Simulation summary

* RhTa$_{2}$Si$_{2}$ in P4/mbm, #127: WC (remark: doubtful: it includes the strain energy of another functional's geometry) formation energy per atom -0.6 eV atom⁻¹
* ZrPtCu2 in Cmcm: DFT (PBEsol) cell volume per atom 15 Å^3/atom
* Y2LuAlO6 in R-3, No. 148, -1% biaxial strain parallel to (10-10): DFT (PBEsol) cell volume per atom 12 Å^3/atom
* CaCu$_{2}$GeS$_{2}$Te$_{2}$ in Fmm2, #42: HSE06 hybrid DFT average electron effective mass 0.53 m_0
* MgB$_{2}$SeS$_{3}$ in Cm, #8, biaxially strained by +0.75% in the (100) plane: HSE06 hybrid DFT calculated electronic band gap 2.8 eV
* AgLiSe in Cmme, #67: r2SCAN-L harmonic average of the effective mass of holes over crystal directions 0.526 m_0
* InGaZnO4 in R3m, +1% biaxial strain in the (0001) plane: HSE06 hybrid DFT calculated direct gap E$_{g}$,dir 2.947 eV; vs experiment: unstrained InGaZnO4 (R-3m): band gap 3.27 eV (powder, optical gap)
* K5AuO2Se in P4/mmm, on the lattice of K5AuO2Te: HSE06 hybrid DFT (remark: without LO-TO splitting) top zone-centre optical mode 587 1/cm
* c-titanium disulphide, (110) biaxial strain, ε$_{∥}$ = -2.25%, ε$_{⊥}$ = 0: PET-MAD-S 1.6+D3(BJ) (machine-learned potential) lowest q = 0 optical phonon frequency ν$_{opt}$ (minus sign if imaginary) 115.3 1/cm
* Pb$_{3}$W$_{4}$La$_{2}$SiC$_{2}$ in I4mm, #107: DFT-LDA calculated electronic band gap 0.0 eV
* La6InPb3 in Pmm2: PET-MAD-S 1.6 (machine-learned potential) formation energy per atom -0.6 eV atom⁻¹
* Br$_{4}$I$_{3}$Cl in Imm2, #44: HSE06+D3(BJ) (remark: doubtful: it relaxed to a cell whose proportions differ from the given one's by over 8%) calculated electronic band gap 2.1 eV
* Ni$_{3}$S in Cmcm, #63, (001) biaxial strain, ε$_{∥}$ = +4.5%, ε$_{⊥}$ = 0: r2SCAN+rVV10 average DOS within approximately ±0.2 eV of the Fermi level 1.059 states/eV per atom, energy relative to the unstrained structure 61.90 meV/atom, mean in-plane normal stress in the tension-positive convention 16.79 GPa
* Mo$_{3}$Ta$_{5}$ in P4/mmm, #123: HSEsol+SOC cell volume per atom 17 Å^3/atom
* MgHg2Zn3S6 in P3m1, at 2 GPa: r2SCAN meta-GGA (remark: without LO-TO splitting) top zone-centre optical mode 403 1/cm
* ZnMg$_{6}$O$_{7}$ in Immm, #71: r2SCAN meta-GGA formation energy per atom -2.8 eV atom⁻¹
* AlKSeTe in I2$_{1}$2$_{1}$2$_{1}$, #24, uniaxial strain ∥ [010]: +3.6%, transverse dimensions constant: DD-r2SCANH calculated direct gap E$_{g}$,dir 3.987 eV
* Sn$_{2}$Cr in P6$_{2}$22, #180: DFT (PBEsol) (remark: not the ground state) elastic constant C$_{13}$ 32.73 GPa, elastic constant C$_{33}$ 130.6 GPa, elastic constant C$_{44}$ 27.17 GPa, maximum local spin moment 2.760 μB, Poisson's ratio (Voigt–Reuss–Hill average) 0.285, polycrystalline longitudinal sound velocity 3.641 km s⁻¹
* CdInSbS in R3m: vdW-DF2 lowest q = 0 optical phonon frequency ν$_{opt}$ (minus sign if imaginary) 32.87 1/cm
* ordered Rb$_{0.6}$Li$_{0.4}$I in Imm2, #44, fixed Cs$_{3}$Li$_{2}$I$_{5}$ cell: DFT (PBEsol) calculated electronic band gap 3.3 eV
* PbSn$_{2}$Si$_{5}$ in P$\bar{4}$2m, #111, uniaxial strain ∥ [001]: -2.25%, transverse dimensions constant: r2SCAN meta-GGA ⟨d$_{NN}$⟩ 2.467 Å, minimum first-shell distance around Sn 2.576 Å, maximum first-shell bond length around tin 2.576 Å
* CrV$_{3}$Zr$_{4}$Ge$_{4}$ in C2/m, #12, external pressure of 10 GPa: r2SCAN meta-GGA average DOS within approximately ±0.4 eV of the Fermi level 0.439 states/eV per atom
* BiTi$_{2}$SbAs$_{2}$ in Cm, #8: r2SCAN+rVV10 calculated electronic band gap 0.0 eV
* ordered TaMo$_{1.5}$W$_{0.5}$ in Cmmm, #65: DFT-LDA (remark: doubtful: it includes the strain energy of another functional's geometry) formation energy per atom -0.1 eV atom⁻¹
* Ru2SiGe3 in P3m1: HSE06 hybrid DFT average DOS within approximately ±0.2 eV of the Fermi level 0.354 states/eV per atom
* stannite SnCoAg$_{2}$S$_{4}$, biaxially strained by -0.8% in the (100) plane: HISS maximum local spin moment 2.644 μB, energy relative to the unstrained structure 0.485 meV/atom, mean in-plane normal stress in the tension-positive convention -0.428 GPa
* InAgCu$_{3}$ in Cm, #8: DFT-LDA calculated electronic band gap 0.0 eV
* Zn$_{4}$CdMgS$_{6}$ in Pmm2, #25: DFT (PBEsol) cell volume per atom 21 Å^3/atom
* Cu$_{5}$AuAg$_{2}$ in Cmmm, #65: PET-MAD-S 1.6 (machine-learned potential) arithmetic mean of the Voigt and Reuss shear moduli 40.62 GPa, Young's modulus E in the Hill approximation 109.8 GPa, maximum zone-centre vibrational frequency of the computational cell 206.6 1/cm, mixing enthalpy with respect to Cmmm Au$_{3}$Cu$_{5}$ and Cmmm Ag$_{3}$Cu$_{5}$ 2.156 meV/atom, Poisson's ratio (Voigt–Reuss–Hill average) 0.351, polycrystalline longitudinal sound velocity 4.018 km s⁻¹
* MoV in P4/mmm, #123, periodic 3/3 multilayer: r2SCAN meta-GGA average DOS within approximately ±0.4 eV of the Fermi level 0.859 states/eV per atom, polarization-averaged intraband plasma energy 6.572 eV, ab-plane unscreened plasma frequency 7.108 eV, ħω_p,c 5.339 eV, directionally averaged resistivity–mean free path product 6.962 10⁻¹⁶ Ω m², basal-plane ρλ 5.904 10⁻¹⁶ Ω m²
* BaMgHg2Al2 in P-3m1: r2SCAN meta-GGA average DOS within approximately ±0.2 eV of the Fermi level 0.414 states/eV per atom
* HfZrMoAu in F-43m: BEEF-vdW lowest q = 0 optical phonon frequency ν$_{opt}$ (minus sign if imaginary) 116.3 1/cm